trigonal Al3AsSb2 (#156), external pressure of 0.5 GPa by DFT (LDA) -> calculated band gap 0.41 eV
orthorhombic ordered Zr0.5Ti2.5O (#44) by DFT-HSE06 -> calculated band gap 0.00 eV
rhombohedral ordered In0.8Ga0.2P (#160) by revTPSS -> calculated band gap 0.60 eV; vs measured: In0.8Ga0.2P (alloy, F-43m): band gap = 1.54 eV (single crystal, 300 K, direct, absorption)
Na2BaSrSb2 (P-4m2), on the lattice of Na2BaSrAs2 by HISS -> calculated band gap 1.98 eV
rhombohedral SnHfO3 (#167) by DFT (LDA) -> calculated band gap 1.97 eV
orthorhombic InB3Sb2As2 (#38), (001) biaxial strain, ε = -3% by DFT-HSE06 -> calculated band gap 0.00 eV
hexagonal AuAlO2 (#194), in the AuRhO2 lattice by DFT-HSE06 -> calculated band gap 1.80 eV
tetragonal Ba2GeO4 (dibarium germanate) (#139) by rSCAN -> calculated band gap 3.08 eV
tetragonal ordered Sr0.5Ca1.5Zn (#123) by SCAN+rVV10 -> calculated band gap 0.00 eV
rock-salt strontia (#225), -2.4% [111] uniaxial strain by DFT (LDA) -> calculated band gap 3.07 eV; vs measured: unstrained SrO (Fm-3m): band gap = 5.8 eV
rhombohedral NaBiTe2 (#160), in the InBiTe2 lattice by MS2 -> calculated band gap 1.06 eV
chalcopyrite ZnSiAs2 (I-42d), at 3 GPa by GW (G0W0 from r²SCAN) -> calculated band gap 1.61 eV; vs measured: ZnSiAs2 (I-42d) at ambient pressure: band gap = 1.7 eV
Pt3Rh (Pm-3m), at 6 GPa by DFT-HSE06 -> calculated band gap 0.00 eV
monoclinic ZrSn3Te8 (#10) by DFT (LDA) -> calculated band gap 0.00 eV
monoclinic Mg3CdHg2S6 (#12) by RS-DDH -> calculated band gap 2.82 eV
orthorhombic LaMnSi3 (#42) by DFT-PBEsol (remark: doubtful: it relaxed to a cell whose proportions differ from the given one's by over 8%) -> calculated band gap 0.00 eV